When KScSn₂O₆ (space group P4/mmm) (on the lattice of KYSn2O6) is calculated with DFT-PBE, the calculated Eg^dir is 2.069 eV.
When Ge₂Sb₂Te₅ (space group Cm) (+1.2% uniaxial strain along [001]) is calculated with DFT-HSE06 (remark: doubtful: the gap is so narrow that the bands may be crossed or inverted), the calculated Eg^dir is 0.120 eV. In the lab, unstrained Ge2Sb2Te5 (alloy, P-3m1) shows an optical gap of 0.57 eV (optical measurement).
When LiS (space group P6₃/mmc) is calculated with DFT-HSE06, the calculated Eg^dir is 2.195 eV.
When Al₃As₂Sb (space group I-4m2) is calculated with DFT (LDA), the calculated Eg^dir is 1.274 eV.
When GeSi5C6 (space group P3m1) (-4.5% biaxial strain in the (0001) plane) is calculated with GW (G₀W₀@PBE), the calculated Eg^dir is 3.870 eV.
When orthorhombic LiInSe₂ is calculated with PBE0@PBE, the calculated Eg^dir is 3.118 eV. In experiments on LiInSe2 (Pna21), the band gap is 2.85 eV.
We ran PBE0@PBE on SrAl₂SnO₆ (space group R32) (at 7.5 GPa) and found that its calculated Eg^dir is 2.993 eV.
We ran r²SCAN+rVV10 on BN (space group P-6m2) (+3% biaxial strain in the (0001) plane) and found that its calculated Eg^dir is 4.824 eV. Experiment gives BN (hexagonal (h-BN), P63/mmc) a smallest direct gap of 6.45 eV (film, doped, 300 K, photocurrent excitation spectroscopy).
When ordered Ge₀.₅Si₂.₅N₄ (space group Pm) is calculated with HSE06@PBE, the calculated Eg^dir is 5.682 eV.
When Sc₅Al₂N₇ (space group C2/m) (-0.5% biaxial strain in the (001) plane) is calculated with DFT-PBE, the calculated Eg^dir is 1.273 eV.
We ran HSE06@PBE on KBiF₆ (space group P4₂/mcm) (at 4 GPa) and found that its calculated Eg^dir is 5.276 eV.
When KYPdO₃ (space group Imm2) (on the lattice of KYCuO3) is calculated with revPBE, the calculated Eg^dir is 0.978 eV.
When ordered Ge₁.₅Si₁.₅N₄ (space group Pm) (-3% uniaxial strain along [001], other dimensions held) is calculated with PBE0@PBE, the calculated Eg^dir is 5.943 eV.
We ran SCAN on Ca₂GeO₄ (space group Pbam) and found that its calculated Eg^dir is 3.455 eV.
We ran PBE+D3 on InGa₃Al₂N₆ (space group P-4m2) (-1.5% biaxial strain in the (001) plane) and found that its calculated Eg^dir is 1.502 eV.
When InGa₄AlP₆ (space group R3) (+2% biaxial strain in the (0001) plane, other dimensions held) is calculated with HSE06@PBE, the calculated Eg^dir is 1.784 eV.
When PbSi₅N₈ (space group R-3m) (+1.5% biaxial strain in the (0001) plane) is calculated with HSE06@PBE, the calculated Eg^dir is 2.150 eV.
When MgGeN2 (space group R3m) is calculated with TPSS, the calculated Eg^dir is 0.302 eV. In the lab, MgGeN2 (Pna21) shows a band gap of 4.28 eV (film, optical transmittance).
We ran BLYP on HfSi₃C₄ (space group P3m1) and found that its calculated Eg^dir is 1.004 eV.
When Sb₂Se₂Te (space group R-3m) is calculated with HSE03, the calculated Eg^dir is 0.429 eV.
When ordered GaSe₀.₇₅S₀.₂₅ (space group P3m1) (+2% uniaxial strain along [1-100]) is calculated with HSE06@PBE, the calculated Eg^dir is 1.423 eV.
When a sheet of Ge2PBr is calculated with HSEsol, the calculated Eg^dir is 1.701 eV.
When MgZn₂O₃ (space group Cm) (Cm order with 50% unlike pairs) is calculated with HSE06@PBE, the calculated Eg^dir is 3.507 eV. In the lab, MgZn2O3 (alloy, P63mc) shows a band gap of 3.99 eV (film, optical transmission).
When K3Mo2O7Br (space group P63/mmc) is calculated with HSE03, the calculated Eg^dir is 4.057 eV.
We ran HSEsol on theta-Al₂O₃ and found that its calculated Eg^dir is 6.463 eV. When Al2O3 (α, R-3c) is measured, the band gap is 8.8 eV (300 K).
When ordered Cd₀.₅Zn₀.₅Te (space group R3m) (+3.38% shear strain between [1-100] and [11-20]) is calculated with DFT-PBEsol, the calculated Eg^dir is 0.620 eV.
When La2SSe2 (space group P-6m2) (+1.2% biaxial strain in the (10-10) plane) is calculated with HSE06@PBE, the calculated Eg^dir is 2.431 eV.
We ran DFT-HSE06 on CuAu-ordered Al₀.₅Ga₀.₅As (+1.5% biaxial strain in the (110) plane) and found that its calculated Eg^dir is 1.491 eV.
When ordered Sn₀.₅Ge₀.₅O₂ (space group I-4m2) (+2.4% uniaxial strain along [001]) is calculated with GW (G₀W₀@PBE), the calculated Eg^dir is 2.882 eV.
When zinc-blende SnC (space group F-43m) is calculated with WC (remark: doubtful: the pseudopotential, basis or grid may have caused an error), the calculated Eg^dir is 1.391 eV.
We ran HSE06@PBE on cubic Y2O3 (space group Ia-3) and found that its calculated Eg^dir is 5.676 eV. In the lab, Y2O3 (Ia-3) shows a band gap of 5.6 eV (approximate value).
We ran optB88-vdW on MgGeO₃ (space group C2/m) and found that its calculated Eg^dir is 2.076 eV. When MgGeO3 (Pbca) is measured, the optical gap is 5.68 eV (polycrystal, 295 K, diffuse reflectance).